DFT results

At the PBE+D3(BJ) level, BiC2V (P63mc) (-2.4% biaxial strain in the (0001) plane) (remark: without LO-TO splitting) shows a highest zone-center phonon frequency of 743 cm-1.

Measurements on unstrained TaP (non-centrosymmetric body-centred tetragonal (NbAs type), I41md) find a highest zone-centre phonon of 410.9 cm⁻¹ (single crystal, 300 K, polarized micro-Raman). According to PET-OMAD-S (machine-learned potential), tantalum monophosphide (I41md) (-4.5% uniaxial strain along [100], other dimensions held) (remark: without LO-TO splitting) has a highest zone-center phonon frequency of 424 cm-1.

At the vdW-DF-C09 level, marcasite-type RuSb2 (Pnnm) (-2.4% biaxial strain in the (001) plane) (remark: without LO-TO splitting) shows a highest zone-center phonon frequency of 276 cm-1.

At the PBE level, Zr3TiN4 (P4/mmm) (+0.75% biaxial strain in the (001) plane) (remark: without LO-TO splitting) shows a highest zone-center phonon frequency of 605 cm-1.

As measured, unstrained TiO2 (rutile, P42/mnm) has a highest zone-centre phonon of 826 cm⁻¹ (Raman). At the PBEsol level, titania (P42/nmc) (on the lattice of HfO2) (remark: without LO-TO splitting) shows a highest zone-center phonon frequency of 577 cm-1.

At the MACE-MPA-0 (machine-learned potential) level, O6Sr2TiZn (P4/mmm) (remark: without LO-TO splitting) shows a highest zone-center phonon frequency of 601 cm-1.

In experiments on TiNiSn (F-43m), the highest zone-centre phonon is 255 cm⁻¹ (Raman spectroscopy). According to SCAN, half-Heusler TiNiSn (F-43m) (remark: without LO-TO splitting) has a highest zone-center phonon frequency of 264 cm-1.

According to r2SCAN, AlN2Nb (P-3m1) (+2.4% biaxial strain in the (0001) plane) (remark: without LO-TO splitting) has a highest zone-center phonon frequency of 684 cm-1.

At the PET-OMat-S (machine-learned potential) level, Cu3Pd3Sn2 (R3m) (remark: without LO-TO splitting) shows a highest zone-center phonon frequency of 192 cm-1.

At the PET-OMat-S (machine-learned potential) level, Co3GeIrSi3 (R3) (remark: without LO-TO splitting) shows a highest zone-center phonon frequency of 393 cm-1.

According to PET-MAD-S 1.6 (machine-learned potential), half-Heusler yttrium palladium bismuthide (+3% uniaxial strain along [110]) (remark: without LO-TO splitting) has a highest zone-center phonon frequency of 157 cm-1.

At the PET-OMAD-S (machine-learned potential) level, AsIn3P2 (P3m1) (remark: without LO-TO splitting) shows a highest zone-center phonon frequency of 320 cm-1.